Simulation summary

GeSb2SeTe3 (space group R3m), uniaxial strain ε = +2.4% along [0001]; PET-MAD-S 1.6 (machine-learned potential); volume 28.7 Å³/atom
ordered Hf0.5Zr0.5N (space group P3m1), at a pressure of 6 GPa; MACE-MPA-0 (machine-learned potential); volume 11.7 Å³/atom
ZrSiO4 (space group P-3m1); SevenNet-l3i5 (machine-learned potential); volume 23.0 Å³/atom [observed: ZrSiO4 (I41/amd): volume 10.90 Å³/atom (diffraction)]
ε-Hf3N2, uniaxial strain ε = -2% along [0001]; RPBE; volume 14.2 Å³/atom
CsCl-type RbBr (space group Pm-3m); DFT-LDA; volume 31.3 Å³/atom [observed: RbBr (Fm-3m): volume 40.65 Å³/atom (diffraction)]
BiNaO3 (space group R3c), space group Cc before optimization; SevenNet-0 (machine-learned potential); volume 13.9 Å³/atom [observed: BiNaO3 (R-3): volume 14.31 Å³/atom (diffraction)]
Au2O3I (space group R-3m), at 12 GPa; PET-OMAD-S (machine-learned potential); volume 14.7 Å³/atom
VTaN2 (space group P-6), at a pressure of 6 GPa; DFT (PBEsol); volume 10.0 Å³/atom